Computed values

When Al2AsP in P21/m is calculated with LDA, the calculated energy band gap is 0.3 eV.
We ran HSE on In4ScAlAs5N in P3m1 and found that its calculated energy band gap is 0.2 eV.
As measured, bulk Si3N4 (amorphous) has a band gap of 4.8 eV (photoelectron spectroscopy). We ran PBE0@PBE on the (0001) face of beta-Si3N4 (t_film = 4.4 Å) and found that its calculated energy band gap is 3.4 eV.
Experiment gives Al0.25Ga0.75N (alloy, amorphous) an optical gap of 4.1 eV (film, from transmission cutoff near 300 nm, UV-visible transmission). We ran GW (G0W0 from PBEsol) on AlGa3N4 in Pm-3m and found that its calculated energy band gap is 2.0 eV.
When the (001) face of Ta2MoSi6 in C222 (t_film = 13.1 Å) is calculated with r2SCAN+rVV10, the calculated energy band gap is 0.0 eV.
As measured, bulk Cu (Fm-3m) has a band gap of 0 eV (a metal, no gap). We ran GGA-PBEsol on the (110) surface of Cu in Fm-3m (9.0 Å film) and found that its calculated energy band gap is 0.0 eV.
When Mg2Cd2HgTe5 in C2 is calculated with vdW-DF-cx, the calculated energy band gap is 1.1 eV.
In the lab, bulk ZrSi (B27, Pnma) shows a band gap of 0 eV (metallic, no gap). We ran GGA-PBEsol on the (001) face of α-ZrSi (t_film = 7.9 Å) and found that its calculated energy band gap is 0.0 eV.
As measured, bulk AgGaS2 (I-42d) has a band gap of 2.7 eV (77 K, photoluminescence excitation). When the (110) surface of chalcopyrite AgGaS2 in I-42d (10.0 Å film) is calculated with PBE+D3(BJ), the calculated energy band gap is 1.7 eV.
When a nanosheet of WSeTe in R3m (3 layers thick) is calculated with PBE0@PBE (remark: doubtful: the step to a band edge, which was taken from another method's bands, may not hold here), the calculated energy band gap is 1.3 eV.
When Ni2In3 in P-3m1 is calculated with r²SCAN, the calculated energy band gap is 0.0 eV.
When the (100) face of RbO in Immm (t_film = 12.5 Å) is calculated with HSE06@PBE, the calculated energy band gap is 2.4 eV.
When bulk AlN (zinc blende, F-43m) is measured, the band gap is 5.34 eV (indirect). We ran HSE06@PBE on the (110) surface of AlN in F-43m (6.2 Å film) and found that its calculated energy band gap is 3.8 eV.
We ran HSE on the (100) face of SnGeSi in C2/m (film thickness: 12.4 Å, termination: H) and found that its calculated energy band gap is 1.1 eV.
As measured, BeS (F-43m) has a band gap of 5.5 eV. When zinc-blende BeS in F-43m is calculated with LAK, the calculated energy band gap is 4.1 eV.
We ran PBEsol0 on Hf2ZrGeSi2N8 in C2 and found that its calculated energy band gap is 3.5 eV.